Calculated properties

Ti3Ta2Cu5 (P3m1) | PET-OMat-S (machine-learned potential) | formation energy from the elements: 0.14 eV atom⁻¹
HFeO2 (Cmcm, #63), initial space group Cmcm | DFT (PBE) | formation energy from the elements: -1.14 eV atom⁻¹; vs experiment: formation enthalpy -549.6 kJ/mol (powder, 298.15 K, acid-solution calorimetry)